compound  symmetry  case  expt.  functional  remark  result
TiVZn4  P4/mmm, No. 123  (110) face, film thickness 9.6 Å  -  DFT (PBEsol)  doubtful  work function 4.20 eV
aluminium arsenide  -  -  band gap 2.16 eV  DFT (PBEsol)  -  computed band gap 1.34 eV
Ca3STe2  P6_3/mmc, No. 194  (10-10) face, film thickness 7.3 Å  -  hybrid DFT (HSE06)  doubtful: the cells may differ in a second way, such as a distortion that only some of them made, so their differences needn't come from the stated change  surface energy 0.77 J/m²
Ti3Co2Cu  P-3m1  (11-20) surface, 8.4 Å film  -  DFT (r2SCAN)  doubtful  mean distance to the nearest neighbour 2.490 Å; distance between the film's outermost nuclei 6.492 Å; shortest distance between two atoms 2.384 Å
Ti7Ni3  P6_3mc, No. 186  (10-10) face, film thickness 13.5 Å  -  r²SCAN+rVV10  -  work function 3.43 eV
K4Ag2SbBi  Amm2, No. 38  -  -  hybrid DFT (HSE06)  -  volume 35.8 Å³ per atom
WCoGe2Si2  P4/mmm, No. 123  neutral W on the Ge site (WGe), pure-element reservoirs, 24-atom supercell  -  rMS-RPBEl  doubtful: it includes the strain energy of another functional's geometry  formation energy 1.57 eV
Ta3Mo5  Im-3m, No. 229  -  -  r²SCAN+SOC  -  computed band gap 0.00 eV
Mg3VO4  P2/c  neutral Li interstitial, 32-atom cell  -  DFT (r2SCAN)  -  largest shift of a host atom 0.250 Å
BaPtGaPbGe  Aem2, No. 39  -  -  PET-OMAD-S (machine-learned potential)  -  bulk modulus 66 GPa
Mg2CdHg5Se2Te6  P1, No. 1  -  -  DFT (PBEsol)  doubtful: it relaxed to a cell whose proportions differ from the given one's by over 8%  volume 32.8 Å³ per atom
Nb2TiVS5O3  Cm, No. 8  -  -  DFT (PBEsol)  -  magnetic moment 0.17 μB per atom